Computed values

HSE12s predicts that CaZn4Si3 in P4/mmm has a bulk elastic modulus of 73 GPa. SevenNet-l3i5 (machine-learned potential) gives Sr replacing Na (SrNa) in NaH3PNO3 in P63 (1 in every 6 substituted) a ΔE_sub of -2.2 eV. r²SCAN predicts that the (110) facet of Fe2NiGa inverse Heusler alloy (6.0 Å thick film) has a DOS near EF (about ±0.2 eV) of 0.729 states/eV per atom and a highest spin moment of any atom of 3.072 μB. r²SCAN gives S replacing Se (SSe) in CaLaSe2 in I41/amd (1 in every 16 substituted) a ΔE_sub of -0.3 eV. r²SCAN predicts that Ru replacing Rh (RuRh) in Mg2RhAl3 in R-3m (1 in every 4 substituted) has a DOS near EF (about ±0.4 eV) of 0.341 states/eV per atom. HSE06 predicts that Co replacing Si (CoSi) in pyrite-type SiN2 (1 in every 16 substituted) has a ΔE_sub of 3.3 eV. OFR2 gives a neutral Pd-site vacancy (VPd) in SrPdAuGa2 in Cmme (supercell of 30 atoms) a DOS near EF (about ±0.4 eV) of 0.465 states/eV per atom. r²SCAN predicts that a neutral F-site vacancy (VF) in PtAgF6 in R-3 (32 atoms per supercell, pure elements as reference) has an E_f of 2.9 eV. r²SCAN gives L12 FeNi3 in Pm-3m a DOS near EF (about ±0.4 eV) of 0.631 states/eV per atom, a spin polarization P close to the Fermi level of -58.93 %, a Voigt–Reuss–Hill shear modulus of 103.7 GPa, a VRH Young's modulus of 267.1 GPa, a highest spin moment of any atom of 3.168 μB and a VRH Poisson's ratio of 0.288. When FeNi3 (Pm-3m) is measured, the ordered moment is 2.75 μB (for Fe, neutron diffraction). r²SCAN gives a neutral Sr-site vacancy (VSr) in SrRh2Ga2 in I4/mmm (supercell of 25 atoms) a DOS near EF (about ±0.4 eV) of 0.266 states/eV per atom. r²SCAN gives SrCa3Ag2Pd2 in P-4m2 (remark: doubtful) an enthalpy of mixing ΔH_mix from the P4/mmm end members SrCa3Pd4 and SrCa3Ag4 of -6.903 meV per atom. PBEsol predicts that Tl2InTiCl6 in R-3 has a net magnetization of 0.1 μB per atom. r²SCAN gives Co3Si in Pm-3m a net magnetization of 1.1 μB per atom. r²SCAN gives the (010) facet of Mg2C3 in C2/m (14.0 Å thick film) a calculated band gap of 2.1 eV. HSE12s predicts that the (100) facet of TiTa2NbC4 in I-4m2 (4.4 Å thick film) has an E_vac − EF of 3.3 eV. r²SCAN gives a neutral Sn-on-Ge antisite defect (SnGe) (site 9 of 13) in Sn2Ge13Si in P3m1 (48 atoms per supercell, pure elements as reference) an E_f of 0.2 eV. AM05 predicts that ZrGeO4 in I41/amd (remark: doubtful: it includes the strain energy of another functional's geometry) has a formation energy of -2.5 eV/atom. r2SCAN+SOC predicts that the (11-20) surface of BaMg2Au in R3m (4.8 Å film) has an E_vac − EF of 2.6 eV. HSE06 gives the (11-20) facet of CaNiSi2 in P63/mmc (5.8 Å thick film) a calculated band gap of 0.0 eV. r²SCAN predicts that a neutral Zn vacancy in Zn2CrAl3O8 in R-3m (28-atom cell) has an average outward breathing displacement of the defect's nearest neighbours of 0.055 Å and a maximum change in position of a host atom of 0.130 Å. r2SCAN+D3(BJ) gives MoReS3Te in Pm a DOS near EF (about ±0.2 eV) of 0.586 states/eV per atom. PBEsol gives the (10-10) facet of Y3Pd2Ga3Ge in P-62m (6.4 Å thick film) a surface formation energy of 1.5 J m-2. mBEEF gives the (001) surface of PbSnSe2 in P4/nmm (12.1 Å film) (remark: doubtful: it includes the strain energy of another functional's geometry) a surface formation energy of 0.1 J m-2. HSE06 predicts that the (110) facet of RbHgF2Br in P21/m (11.7 Å thick film) has a calculated minimum direct energy gap of 3.891 eV.